First-principles data

Sr3V2O8 [R-3m] by MS-B86bl -> V/N 14.8 Å³ per atom [lab value: volume 14.10 Å³/atom (diffraction)]
tetragonal calcium disulphide [No. 140] by LDA -> V/N 19.5 Å³ per atom
rhombohedral InGeTe [No. 166] by rVV10 -> V/N 32.7 Å³ per atom
Tl2BaSn2Te4 [C2/m], +3% uniaxial strain along [010] by r²SCAN+rVV10 -> V/N 36.2 Å³ per atom
trigonal GaAlAsSb [No. 156] by PET-OMat-S (machine-learned potential) -> V/N 26.7 Å³ per atom
tetragonal ScAlN2 [No. 141], -3% biaxial strain parallel to (110) by mBEEF -> V/N 9.6 Å³ per atom
orthorhombic Pt2PdAl [No. 69] by r2SCAN -> V/N 14.7 Å³ per atom
cubic NiCuTe [No. 216] by LDA -> V/N 15.7 Å³ per atom